rev-vdW-DF2 run on FeCl2 (space group C2/m, monoclinic), biaxial ε_∥ = +3%, (001) plane (remark: not the ground state) finished: maximum atom-resolved spin moment = 3.464 μB, strain energy per atom = 8.964 meV atom⁻¹, avg. in-plane stress (+ = tension) = 2.358 GPa [measured: unstrained FeCl2 (hexagonal, R-3m): ordered moment = 4.4 μB (for Fe, neutron diffraction)]
rev-vdW-DF2 run on SnCuO2 (space group P4mm, tetragonal), (001)-plane biaxial strain: -3.6%, cell clamped out of plane finished: density of states within about 0.2 eV of the Fermi energy = 0.242 states/eV per atom, ⟨v_F⟩ = 5.104 10⁵ m/s, strain energy per atom = 33.28 meV atom⁻¹, avg. in-plane stress (+ = tension) = -10.03 GPa
LDA run on PbGe3 (space group P3m1) finished: density of states within about 0.4 eV of the Fermi energy = 0.200 states/eV per atom
PBEsol run on SrCsCl3 (space group Cm, monoclinic) (remark: doubtful) finished: m_h* (harmonic average over directions) = 2.137 mₑ
GW (G₀W₀@PBE) run on TiSrO3 (space group P4mm, tetragonal) finished: calculated E_gap = 3.38 eV [measured: TiSrO3 (perovskite, Pm-3m): band gap = 3.25 eV (indirect)]
PBEsol run on Li2SbNbO6 (space group R-3, rhombohedral) finished: m_h* (harmonic average over directions) = 2.041 mₑ
PBEsol run on CdSnSe2, isolated sheet, uniaxial Δa/a_0 = +3% at fixed transverse dimensions, with a the shortest lattice vector finished: average electron effective mass = 0.32 mₑ
MEAM (force field) run on Al4Ni3Co (space group Im-3m, cubic), biaxial ε_∥ = -0.5%, (001) plane finished: average volume per atom = 11.9 A^3/atom
LDA run on rock-salt HfN (space group Fm-3m, cubic) finished: average volume per atom = 11.1 A^3/atom [measured: volume = 11.53 Å³/atom (diffraction)]
PBE run on Ni8Co8Hf6P7 (space group Fm-3m, cubic) finished: magnetic moment = 0.00 μB per atom
rev-vdW-DF2 run on GeBi3SbTe7 (space group P3m1, trigonal), biaxial ε_∥ = -1.2%, (0001) plane finished: m_h* (harmonic average over directions) = 0.076 mₑ, strain energy per atom = 1.905 meV atom⁻¹, avg. in-plane stress (+ = tension) = -0.782 GPa
PBEsol run on HgCdPBr (space group Pmm2, orthorhombic), P = 4 GPa finished: a-axis length = 4.372 Å, b = 4.436 Å, unit-cell edge length c = 5.468 Å, mass density = 6.638 g/cm³, nearest-neighbor distance averaged over all atoms = 2.486 Å, minimum first-shell distance around Cd = 2.444 Å
PBE run on PbSiO4 (space group Cmmm, orthorhombic) finished: average volume per atom = 11.3 A^3/atom
GW (G₀W₀@PBE) run on CO2 (space group P6222, hexagonal), P = 6 GPa finished: calculated minimum direct band gap = 9.509 eV
r2SCAN run on B2 RuHf finished: density of states within about 0.2 eV of the Fermi energy = 0.196 states/eV per atom, ⟨v_F⟩ = 7.770 10⁵ m/s
PBEsol run on CuAu-ordered Al0.5In0.5As (space group P-4m2, tetragonal), +1.6% [110] uniaxial strain finished: frequency of the lowest Γ-point optical mode (negative values denote imaginary frequencies) = 68.51 cm⁻¹